Calculated properties

When cadmium diarsenide [P4_12_12] is calculated with r2SCAN+rVV10, the ΔEf is -0.11 eV/atom. As measured, CdAs2 (I4122) has a formation enthalpy of -23.4 kJ/mol, or -0.08084 eV/atom (emf of a molten-salt cell).

We ran r2SCAN on CaLa2Si2S2 [R-3m] and found that its ΔEf is -1.72 eV/atom.